Computed values

1. GeIn$_2$Te$_4$, sheet: r2SCAN E$_{vac}$ − E$_F$ 5.35 eV
2. Na2AgBi3S6 [C2/m], -0.5% biaxial strain in the (001) plane: r2SCAN hole effective mass (harmonic mean over directions) 0.514 m_e
3. ZrO2 [Pca21], -1.6% uniaxial strain along [001]: PBE atomic volume 11.5 Å3/atom [lab value: unstrained ZrO2 (Pca21): volume = 11.28 Å³/atom (diffraction)]
4. PdCoGeSi [Pmn2$_1$, No. 31]: PBE atomic volume 14.1 Å3/atom